Q: What does DFT (r2SCAN) give for ordered Hf$_{0.5}$Zr$_{1.5}$C in #65?
A: The formation enthalpy is -0.71 eV per atom.

Q: What does DFT (r2SCAN) give for Ba$_3$MoOSe$_4$ in #123?
A: The formation enthalpy is -1.88 eV per atom.

Task: estimate the r2SCAN+rVV10 result for Bi2CuAlS5 in Cmc21.
Answer: formation enthalpy -0.64 eV per atom

Q: What does r2SCAN+U give for NdCuO3 in Pbcm?
A: The incompressibility is 136 GPa.

When LiCrO2 (R-3m) is measured, the ordered moment is 2.68 μB (for Cr, neutron diffraction).
Q: What does r2SCAN+U give for LiCrO$_2$ in #36?
A: The maximum local magnetic moment is 2.40 μB, the magnetization is 0.00 T and the E(lowest non-FM order) − E(FM) is -56 meV per magnetic atom.

Task: estimate the DFT (r2SCAN) result for the (101) Au$_3$Ga$_4$Al$_2$ surface in #71.
Answer: work function 4.44 eV

Task: estimate the DFT (r2SCAN) result for Mn2Co3Ga in Cmmm.
Answer: shear modulus of elasticity 100 GPa and elastic modulus (E) 249 GPa

Q: What does r2SCAN, with a whole hole give for MoMnC in #14 (element: C, hole: whole)?
A: The cross-section σ at the first carbon K-edge NEXAFS peak with a full 1s hole is 2.740 Mb.